DFT results

Ni2In3 (P-3m1), +2% isotropic strain within the (0001) plane; DFT-PBEsol; volume per atom: 17.8 Å3/atom; vs experiment: unstrained Ni2In3 (P-3m1): volume 17.65 Å³/atom (diffraction)
ordered W0.5Mo0.5S2 (P-6m2), uniaxially strained by +3% along [11-20]; HSE06@PBE; computed energy gap: 1.37 eV; vs experiment: unstrained W0.5Mo0.5S2 (alloy, P63/mmc): band gap 1.4 eV (photoluminescence at ambient conditions)